DFT results

crystal  symmetry  system  experiment  theory  remark  result
Ta₃Ru₂Al  P4/mmm  -  -  DFT (PBEsol)  without LO-TO splitting  highest optical phonon frequency at Γ 290 cm-1
zinc-blende BP  F-43m  +2% uniaxial strain along [111]  unstrained BP (cubic, F-43m): bulk modulus 165 GPa  DFT (PBEsol)  -  bulk modulus B 159 GPa
NiCu₃  P6̄m2  -  -  PET-OMat-S (machine-learned potential)  -  ΔH_f 0.0 eV per atom
copper  Fm3̄m  -  volume 11.81 Å³/atom (diffraction)  DFT (r2SCAN)  -  V/N 11 Å³/atom
NbRuRhAl  P4mm  -  -  DFT (PBE)  -  V/N 15 Å³/atom
NbRu₂Ta  Fm3̄m  -  -  DFT-LDA  -  density of states N(E) averaged over approximately E_F ± 0.2 eV 1.513 states/eV per atom; average Fermi velocity 3.114 10⁵ m/s
TiW₃Al₂C₂  P3m1  -  -  DFT (r2SCAN)  without LO-TO splitting  highest optical phonon frequency at Γ 692 cm-1
spinel cadmium thioaluminate  -  -  -  DFT (PBEsol)  -  directionally averaged hole effective mass (harmonic mean) 0.654 m_e